[GGA-PBEsol] CuSnBi (P63mc), at 2 GPa: volume = 23.2 Å³ per atom
[MS0] LuLaO2 (R-3m) (remark: doubtful: it includes the strain energy of another functional's geometry): energy of formation = -3.01 eV per atom
[OFR2] LaPdGe2Si (I4mm), under biaxial strain of -2% in the (100) plane: volume = 18.9 Å³ per atom
[PET-OMAD-S (machine-learned potential)] BaCaTe2 (P4/mmm): energy of formation = -1.63 eV per atom
[r2SCAN+D3(BJ)-ATM] Mg2TeO5 (Cmcm): static permittivity = 9.4
[GGA-PBEsol] Rb2KTeH (P4/mmm), uniaxial strain ∥ [100]: +1%: calculated smallest direct gap = 2.599 eV
[MACE-MPA-0 (machine-learned potential)] Sc2Co2Al (Immm) (remark: without LO-TO splitting): top optical phonon = 332 cm⁻¹
[r2SCAN meta-GGA] CaCdSn (P63mc): energy of formation = -0.60 eV per atom
[HSE06 hybrid DFT] ScNiCuZn (F-43m): energy of formation = -0.33 eV per atom
[WC] SbRhF6 (R-3): energy of formation = -1.83 eV per atom
[MS2] ScPd2Cu (P4/mmm): density of states within about 0.2 eV of the Fermi level = 0.302 states/eV per atom, mean Fermi velocity = 3.012 10⁵ m/s
[r2SCAN meta-GGA] ScCo3B2 (P6/mmm), uniaxial strain ∥ [11-20]: +3%: density of states within about 0.2 eV of the Fermi level = 0.513 states/eV per atom, energy relative to the unstrained cell = 7.915 meV/atom, uniaxial stress, positive in tension = 8.364 GPa
[r2SCAN meta-GGA] TaZrN2 (Pmc21): density of states within about 0.2 eV of the Fermi level = 0.292 states/eV per atom
[HSE06 hybrid DFT] Na3Ba3AsSb2 (P-62m) (remark: without LO-TO splitting): top optical phonon = 175 cm⁻¹
[WC] Sr2SnO2SeS (Cm) (remark: doubtful: it includes the strain energy of another functional's geometry): energy of formation = -1.95 eV per atom
[HSEsol] PbBi2SnO6 (R3): volume = 15.3 Å³ per atom
[r2SCAN meta-GGA] Mg2Sc2Cu4B (I4/mmm): energy of formation = -0.04 eV per atom
[PBEsol+DMFT] TiC (I4/mmm): calculated band gap = 0.00 eV
[SG4] rock-salt GaP: volume = 16.3 Å³ per atom [expt.: GaP (F-43m): volume 20.24 Å³/atom (diffraction)]
[MACE-MPA-0 (machine-learned potential)] WIrTiAl (F-43m): volume = 15.1 Å³ per atom
[HSEsol+SOC] BaAsF (Cmcm), under biaxial strain of -1% in the (001) plane: energy relative to the unstrained cell = 1.594 meV/atom, mean in-plane stress, positive in tension = -1.172 GPa
[r2SCAN meta-GGA] MnFe2 (Cmcm), +1.2% biaxial strain in the (100) plane: lattice constant a = 2.425 Å, lattice constant b = 12.86 Å, lattice constant c = 3.917 Å, density = 9.061 g/cm³, mean distance to the nearest neighbour = 2.412 Å, shortest distance from Mn to its first shell of neighbours = 2.411 Å
[mBEEF] NbWMo2 (F-43m): calculated band gap = 0.00 eV
[PBEsol+DMFT] InVO2 (R-3m): largest lasting moment of a d shell in the paramagnet = 1.903 μB, largest instantaneous moment of a d shell = 2.137 μB